1. L12 TiIr3, under biaxial strain of -1% in the (111) plane: r2SCAN volume 14 Å³/atom; vs measured: unstrained TiIr3 (Pm-3m): volume 14.36 Å³/atom (diffraction)
2. Ga1 H4 Rb1 in F-43m, under biaxial strain of +0.5% in the (111) plane: LDA volume 16 Å³/atom